Computed values

a (010)-oriented CsPbAs surface [R3m, #160] (15.3 Å slab) was studied in r²SCAN+rVV10, where its γ$_{surf}$ equals 0.43 J m-2.
Within r²SCAN+SOC, a neutral palladium-on-tin antisite defect ($\mathrm{Pd_{Sn}}$) in Pd$_{6}$Sn$_{2}$Te [P-62m, #189] (27-atom simulation cell) is found to have a mean density of states in a window of roughly ±0.4 eV centred on E$_{F}$ of 0.345 states/eV per atom.
a (10-10)-oriented Au$_{2}$Cu$_{3}$In surface [P-62m, #189] (8.5 Å slab) was studied in r2SCAN, where its E$_{vac}$ − E$_{F}$ equals 4.94 eV.
A neutral vanadium monovacancy ($\mathrm{v_{V}}$) (15-fold site) in V$_{5}$P$_{3}$ [P6$_{3}$/mcm, #193] (32-atom simulation cell, P-rich chemical potentials) was studied in HSE06 (remark: doubtful: it includes the strain energy of another functional's geometry), where its defect formation enthalpy ΔH$_{f}$ equals 0.31 eV.
a (100)-oriented Ag$_{5}$Cu$_{3}$ surface [C2/m, #12] (13.5 Å slab) was studied in r2SCAN, where its E$_{vac}$ − E$_{F}$ equals 4.27 eV.
a (100)-oriented La$_{4}$SSe$_{5}$ surface [Immm, #71] (4.3 Å slab) was studied in HSE06, where its computed electronic band gap equals 3.23 eV.
Within MS1, As substituting for Se (next to 3 W) in TaW3S4Se4 [Pmm2] (1 in 8) is found to have a mean density of states in a window of roughly ±0.4 eV centred on E$_{F}$ of 0.411 states/eV per atom.
Within HISS, a (10-10) film of TaW6 (about 10 Å thick ({541} on the underlying cubic axes)) is found to have a mean density of states in a window of roughly ±0.2 eV centred on E$_{F}$ of 0.434 states/eV per atom.
The (11-20) surface of NiCuF6 [R-3] (7.3 Å film) was studied in vdW-DF-cx (remark: doubtful), where its CBM depth below vacuum equals 8.70 eV.
A zirconium atom occupying a scandium lattice site ($\mathrm{Zr_{Sc}}$) in ScIrRh$_{6}$ [Fm-3m, #225] (1/4 substitution) was studied in r2SCAN, where its ΔE$_{sub}$ equals 0.08 eV.
A tin atom occupying a phosphorus lattice site ($\mathrm{Sn_{P}}$) in CrVO4-type PVO$_{4}$ [Cmcm, #63] (1/6 substitution) was studied in r2SCAN (remark: not the ground state), where its lattice parameter along the a axis equals 5.352 Å, its unit-cell edge length b equals 7.885 Å, its lattice parameter c equals 6.300 Å, its average distance from the impurity site to the 4 nearest atoms equals 1.921 Å and its lattice volume change on a per-atom basis equals 2.987 %.
Within Stillinger-Weber (force field), Zn$_{11}$CdS$_{2}$Se$_{10}$ [P1, #1] (middle pair) (remark: doubtful: the cell, or its vacuum, may be too small for this result) is found to have an energy of the pair relative to the two isolated defects of -0.013 eV.
Within MS1, K$_{3}$Ag$_{3}$Os$_{3}$ICl$_{17}$ [P1, #1] is found to have a largest atomic spin magnetic moment of 1.369 Bohr magnetons.
Within r²SCAN+D3(BJ), a neutral titanium-on-zirconium antisite defect ($\mathrm{Ti_{Zr}}$) in Zr$_{2}$TiVS$_{8}$ [P-3m1, #164] (36-atom simulation cell) is found to have a total spin moment m$_{s}$ of the cell of 3 Bohr magnetons.
the (11-20) RbK2Bi surface [P-6m2] (15.4 Å film) was studied in r2SCAN, where its mean distance to the closest neighbouring atom equals 3.600 Å, its film thickness (nucleus to nucleus) equals 12.87 Å and its shortest interatomic distance d$_{min}$ equals 3.408 Å.
a (100)-oriented SrPdP surface [I4$_{1}$md, #109] (10.5 Å slab) was studied in BLYP, where its E$_{vac}$ − E$_{F}$ equals 3.04 eV.
Al2PAs [C2/m] was studied in PBEsol, where its mean density of states in a window of roughly ±0.4 eV centred on E$_{F}$ equals 0.215 states/eV per atom.
Within HSE06, a (001)-oriented ScSbO$_{4}$ surface [P2$_{1}$/c, #14] (10.5 Å slab) is found to have an ionization potential (IP) of 7.91 eV.
Within BEEF-vdW, Zr4O [Pm-3m] is found to have a mean density of states in a window of roughly ±0.4 eV centred on E$_{F}$ of 0.859 states/eV per atom.
A beryllium atom occupying a gallium lattice site ($\mathrm{Be_{Ga}}$) in beta-gallium selenide [P6$_{3}$/mmc, #194] (doped with 25% beryllium) was studied in PBEsol+D3(BJ), where its computed largest gap near E$_{F}$ equals 0.236 eV and its computed electronic gap between occupied and empty levels equals 0.000 eV. Experiment gives undoped GaSe (P63/mmc) a band gap of 2.0 eV.
Within PBEsol, a (10-10)-oriented hexagonal nickel(II) sulfide surface (11.8 Å slab) is found to have a computed electronic band gap of 0.00 eV. Measurements on bulk NiS (hexagonal NiAs-type, low-temperature phase, P63/mmc) find a band gap of 0.15 eV (single crystal, optical reflectivity).
An isolated sheet of Sn$_{3}$S$_{4}$Se$_{2}$ [C2/m, #12] (layer count 2) was studied in LDA, where its ionization potential (IP) equals 6.23 eV.
Within optB88-vdW, a (110)-oriented PtAuAgZn surface [P4mm, #99] (8.1 Å slab) (remark: doubtful) is found to have a mean density of states in a window of roughly ±0.2 eV centred on E$_{F}$ of 0.352 states/eV per atom.
An arsenic atom occupying an oxygen lattice site ($\mathrm{As_{O}}$) (1-fold site) in tetragonal lead titanate (1/18 substitution) was studied in HSE06, where its computed largest gap near E$_{F}$ equals 1.494 eV, its computed electronic gap between occupied and empty levels equals 0.000 eV, its total spin moment m$_{s}$ of the cell equals 1 Bohr magnetons and its largest atomic spin magnetic moment equals 0.330 Bohr magnetons.
A silver atom occupying a gold lattice site ($\mathrm{Ag_{Au}}$) (site 4 of 4) in CaAu$_{4}$Al$_{8}$Si [P4mm, #99] (1/8 substitution) was studied in HSE06 (remark: doubtful), where its mean density of states in a window of roughly ±0.4 eV centred on E$_{F}$ equals 0.227 states/eV per atom.
a (10-10)-oriented BaTiV$_{2}$O$_{8}$ surface [P-3m1, #164] (4.8 Å slab) was studied in SevenNet-0 (machine-learned potential), where its γ$_{surf}$ equals 1.34 J m-2.
Within OFR2, a neutral sulfur-on-ruthenium antisite defect ($\mathrm{S_{Ru}}$) in RuCu$_{3}$S$_{4}$ [I-42m, #121] (relative to the pure elements, supercell of 32 atoms) (remark: doubtful: it includes the strain energy of another functional's geometry) is found to have a defect formation enthalpy ΔH$_{f}$ of 1.95 eV.
Ru$_{2}$Ni$_{6}$SiGe$_{3}$ [Pm, #6] was studied in PBEsol, where its V/N equals 12.0 Å^3/atom.
The (110) surface of TiPdNiAl [F-43m] (6.4 Å film) was studied in vdW-DF-cx, where its E$_{vac}$ − E$_{F}$ equals 3.99 eV.
Within r²SCAN+SOC, a (101)-oriented Ca$_{5}$Zn$_{4}$Ga surface [P4/mmm, #123] (14.2 Å slab) (remark: doubtful: it includes the strain energy of another functional's geometry) is found to have a γ$_{surf}$ of 0.89 J m-2.
Within r²SCAN+rVV10, Ag substituting for Sn in IrSn2 [Fm-3m] (1 in 16) is found to have a mean density of states in a window of roughly ±0.4 eV centred on E$_{F}$ of 0.455 states/eV per atom.
A cadmium atom occupying a niobium lattice site ($\mathrm{Cd_{Nb}}$) in cubic niobium-tin (1/24 substitution) was studied in mBEEF, where its mean density of states in a window of roughly ±0.4 eV centred on E$_{F}$ equals 0.901 states/eV per atom.